GGA-PBE run on Ge₅Si₇ (space group P3m1), -1% biaxial strain in the (10-10) plane finished: cell length c = 19.28 angstrom, crystal density = 3.625 g/cc, mean distance to the closest neighbouring atom = 2.386 angstrom, shortest Si–neighbor distance in the first coordination shell = 2.363 angstrom, longest Si–X distance (X = first-shell neighbor) = 2.418 angstrom, lattice strain perpendicular to the (101̄0) planes = 0.423 %
GGA-PBE run on thallium arsenic selenide (space group R3m), -1% biaxial strain in the (10-10) plane finished: cell length c = 7.203 angstrom, crystal density = 7.033 g/cc, mean distance to the closest neighbouring atom = 2.741 angstrom, shortest Se–neighbor distance in the first coordination shell = 2.427 angstrom, longest Se–X distance (X = first-shell neighbor) = 2.431 angstrom, lattice strain perpendicular to the (101̄0) planes = 1.198 %; vs measured: unstrained Tl3AsSe3 (R3m): a = 9.8, c = 7.08 Å, density = 7.7 g/cm³
GGA-PBEsol run on Sc₄YN₅ (space group I4/m), +1% biaxial strain in the (110) plane finished: cell length c = 4.612 angstrom, crystal density = 4.694 g/cc, mean distance to the closest neighbouring atom = 2.215 angstrom, shortest Sc–neighbor distance in the first coordination shell = 2.187 angstrom, longest Sc–X distance (X = first-shell neighbor) = 2.310 angstrom, lattice strain perpendicular to the (110) planes = -0.480 %
GGA-PBE run on tetragonal tungsten silicide (space group I4/mmm), -0.75% biaxial strain in the (100) plane finished: cell length c = 7.818 angstrom, crystal density = 9.800 g/cc, mean distance to the closest neighbouring atom = 2.599 angstrom, shortest W–neighbor distance in the first coordination shell = 2.613 angstrom, longest W–X distance (X = first-shell neighbor) = 2.623 angstrom, lattice strain perpendicular to the (100) planes = 0.393 %; vs measured: unstrained WSi2 (C11b, I4/mmm): a = 3.2, c = 7.81 Å; unstrained WSi2 (I4/mmm): density = 9.86 g/cm³
GGA-PBE run on AgZr₅Sb₃ (space group P6₃/mcm), +1.6% uniaxial strain along [11-20] finished: cell length c = 5.883 angstrom, crystal density = 7.868 g/cc, mean distance to the closest neighbouring atom = 2.918 angstrom, shortest Sb–neighbor distance in the first coordination shell = 2.964 angstrom, longest Sb–X distance (X = first-shell neighbor) = 3.140 angstrom, average transverse strain = -0.384 %
GGA-PBEsol run on ZnMg₂O₃ (space group I4/mmm), -0.8% uniaxial strain along [100] finished: cell length c = 12.71 angstrom, crystal density = 4.748 g/cc, mean distance to the closest neighbouring atom = 2.108 angstrom, shortest O–neighbor distance in the first coordination shell = 2.105 angstrom, longest O–X distance (X = first-shell neighbor) = 2.139 angstrom, average transverse strain = 0.185 %
r²SCAN run on hexagonal vanadium disilicide, -0.8% uniaxial strain along [11-20] finished: cell length c = 6.329 angstrom, crystal density = 4.769 g/cc, mean distance to the closest neighbouring atom = 2.472 angstrom, shortest Si–neighbor distance in the first coordination shell = 2.463 angstrom, longest Si–X distance (X = first-shell neighbor) = 2.655 angstrom, average transverse strain = 0.107 %; vs measured: unstrained VSi2 (CrSi2 type, P6222): density = 4.71 g/cm³ (X-ray density); unstrained VSi2 (hexagonal, CrSi2 type, P6222): a = 4.562, c = 6.359 Å
GGA-PBEsol run on Al₂NP (space group R3̄m), +1.5% uniaxial strain along [1-100] finished: cell length c = 16.57 angstrom, crystal density = 3.465 g/cc, mean distance to the closest neighbouring atom = 2.197 angstrom, shortest N–neighbor distance in the first coordination shell = 2.122 angstrom, longest N–X distance (X = first-shell neighbor) = 2.221 angstrom, average transverse strain = -0.608 %
GGA-PBE run on CdBaSb₂ (space group I4/mmm) (remark: doubtful) finished: cell length c = 24.69 angstrom; vs measured: a = 4.558, c = 24.16 Å (SrZnBi2 type, single crystal, X-ray diffraction)
GGA-PBEsol run on alpha-BIBO finished: cell length c = 6.565 angstrom, crystal density = 4.834 g/cc, mean distance to the closest neighbouring atom = 1.452 angstrom, lattice angle β of the conventional cell = 105.2 deg; vs measured: a = 7.12, b = 4.995, c = 6.508 Å (four-circle X-ray diffraction, on the paper's own axes), density = 5.033 g/cm³ (α, single crystal)
LDA run on sodium metaniobate (space group Pna2₁) (remark: doubtful) finished: cell length c = 7.764 angstrom, mean distance to the closest neighbouring atom = 1.957 angstrom, shortest Nb–neighbor distance in the first coordination shell = 1.839 angstrom, longest Nb–X distance (X = first-shell neighbor) = 2.128 angstrom
GGA-PBEsol run on rutile SnO2 (space group P42/mnm), +0.75% uniaxial strain along [100] finished: cell length c = 3.202 angstrom, crystal density = 6.875 g/cc, mean distance to the closest neighbouring atom = 2.065 angstrom, shortest O–neighbor distance in the first coordination shell = 2.065 angstrom, longest O–X distance (X = first-shell neighbor) = 2.067 angstrom, average transverse strain = -0.296 %; vs measured: unstrained SnO2 (rutile, P42/mnm): a = 4.737, c = 3.186 Å (low temperature), density = 6.85 g/cm³